Computed values

According to r2SCAN+D4, triclinic ordered GaI0.5Br0.5 (P-1) has an energy above competing phases of 0 meV/atom.
According to r2SCAN, tetragonal Os2RbP2 (I4/mmm) has a phonon-limited resistivity at 300 K along the best direction of 13.88 μΩ cm, a ratio of the highest to the lowest resistivity by direction of 6.59, a phonon-limited resistivity at 77 K by Ziman's formula in r2SCAN of 2.59 μΩ cm, a rise of the phonon-limited resistivity with temperature at 300 K in r2SCAN of 0.391 % per K, a Drude lifetime of the electrons at 300 K in r2SCAN of 18.2 fs and a plasma energy in r2SCAN of 3.73 eV.
According to HSE06, alpha-MgLiN (F-43m) has a theoretical band gap of 3.54 eV. In experiments on MgLiN (alloy, Fm-3m), the band gap is 3.2 eV (photoacoustic spectroscopy).
According to r2SCAN+rVV10, monoclinic CdBeSi2As4 (Pc) has a static dielectric constant of 12.0.
At the r2SCAN level, orthorhombic PdK2P2 (Cmcm) shows a volume of 27.5 Å³ per atom. When it is measured, the volume is 26.05 Å³/atom (diffraction).
According to r2SCAN+U fit to orders, NiMnIn2O6 (P21/c) (transition: Curie) has a mean-field Curie temperature by the fit to orders of 128 K, a Curie-Weiss temperature by the fit to orders of 119 K, a magnon bandwidth by the fit to orders of 60 meV and a spin-wave stiffness by the fit to orders of 51 meV Å².
At the r2SCAN level, tetragonal HfH (P42/mmc) shows a volume of 12.3 Å³ per atom.
According to HSE06, monoclinic WHgO4 (P2/c) has a theoretical band gap of 3.42 eV.
According to r2SCAN, cubic InRh2Sc (Fm-3m) has a formation energy of -0.93 eV per atom.
According to r2SCAN+rVV10, NaCaP (Pnma) has a density of 2.31 g/cm³ and a cohesive energy of 3.28 eV/atom.
At the r2SCAN level, tetragonal ZrHf2Sb (I-4) shows a density of 10.51 g/cm³, a cohesive energy of 5.71 eV/atom and a states at Fermi level of 0.542 per eV per atom.
According to optB88-vdW, orthorhombic SnK2P2 (Ibam) has a density of 2.75 g/cm³.
According to derived from perturbation theory for the dielectric response (r2SCAN), cubic TlLiTe (F-43m) has a largest principal refractive index of 3.71 and a mean Born charge of Tl of 2.53 e.
According to r2SCAN+rVV10, tetragonal Mg2BaSi2 (I4/mmm) has a volume of 23.6 Å³ per atom. Experiment gives it a volume of 23.98 Å³/atom (diffraction).
At the r2SCAN level, cubic NaSbO3 (Pm-3m) shows a volume of 11.8 Å³ per atom. When NaSbO3 (R-3) is measured, the volume is 12.92 Å³/atom (diffraction).
According to r2SCAN, from the optical spectrum, MgNiAs (Pnma) has a plasma energy of the free electrons of 3.64 eV.